[DFT (LDA)] cubic BTO (space group Pm-3m), under biaxial strain of +2% in the (001) plane, other dimensions fixed: theoretical band gap = 1.66 eV [measured: unstrained BaTiO3 (Pm-3m): band gap = 3.41 eV (thermal gap from high-temperature equilibrium conductivity (above 600 C), conductivity minimum vs PO2)]
[r2SCAN+rVV10] W3GeSi5 (space group Cm): density of states within about 0.2 eV of the Fermi level = 0.078 states/eV per atom
[DFT-PBE] AgAsSe2 (space group R-3m), pressurized to 1 GPa: density of states within about 0.2 eV of the Fermi level = 0.108 states/eV per atom
[DFT-PBEsol] CdBeSSe (space group P3m1): formation energy = -0.60 eV/atom
[rigid-ion Morse (force field)] Ba3Ti2SnO9 (space group P4/mmm): elastic constant C44 = 117.6 GPa, Poisson's ratio (Hill average) = 0.261, longitudinal speed of sound in a polycrystal = 6.596 km/s, transverse speed of sound in a polycrystal = 3.753 km/s, elastic Debye temperature = 525.0 K
[DFT (LDA)] AlB2-type HfB2 (space group P6/mmm) (remark: without LO-TO splitting): highest zone-center phonon = 837 cm-1
[DFT-r2SCAN] In2AsSb (space group P-4m2): theoretical band gap = 0.00 eV [measured: InAs0.50Sb0.50 (alloy, zinc blende, F-43m): band gap = 0.11 eV (film, 5 K, magneto-infrared transmission)]
[DFT-PBE] Ba2TiSnO6 (space group Pmm2), -2% biaxial strain in the (001) plane (remark: without LO-TO splitting): highest zone-center phonon = 731 cm-1
[DFT-PBEsol] Li2TaNbO6 (space group R3), +1.6% isotropic strain within the (0001) plane (remark: doubtful): electron effective mass = 1.31 m_e
[optB88-vdW] Ba2LaCu3O7 (space group Pmmm) (remark: doubtful: it includes the strain energy of another functional's geometry): formation energy = -2.09 eV/atom
[DFT-PBEsol] Co3NiCu4 (space group C2): magnetic moment = 0.63 μB/atom
[DFT-PBEsol] lead(II) chloride, 2D sheet, in-plane εxx = εyy = +1.5%: energy relative to the unstrained cell = 1.240 meV/atom, mean in-plane stress, positive in tension = 0.309 N/m
[PET-OMat-S (machine-learned potential)] Sc3InAlN5 (space group R3m), +2.4% biaxial strain in the (0001) plane: energy relative to the unstrained cell = 17.56 meV/atom, mean in-plane stress, positive in tension = 10.03 GPa
[DFT-PBEsol] TaNbP4 (space group Cm), +3.6% uniaxial strain along [100]: lattice constant a = 9.143 Å, lattice constant b = 3.230 Å, lattice constant c = 7.478 Å, density = 6.917 g/cm³, mean distance to the nearest neighbour = 2.467 Å, shortest distance from Nb to its first shell of neighbours = 2.554 Å
[DFT-PBEsol] Ga2NP (space group Cm): volume = 15.3 Å³/atom
[DFT-PBEsol] Y5Bi3 (space group P63/mcm): density of states within about 0.4 eV of the Fermi level = 0.762 states/eV per atom